Calculated properties

- Ag7CuI5Br3 (R3m, no. 160): HSE06 calculated smallest valence-to-conduction band separation at the same k-point 2.26 eV
- RbIrPbH6 (R3m, no. 160): r2SCAN calculated smallest valence-to-conduction band separation at the same k-point 2.39 eV
- Li2Ti6O13 (C2/m, no. 12): HSE06 calculated smallest valence-to-conduction band separation at the same k-point 4.69 eV, ρ 3.28 g cm⁻³, ΔE vs. competing phases 16 meV/atom [experiment: band gap = 3.52 eV (powder)]
- Cs4CaF6 (R-3c): HSE06 calculated smallest valence-to-conduction band separation at the same k-point 7.49 eV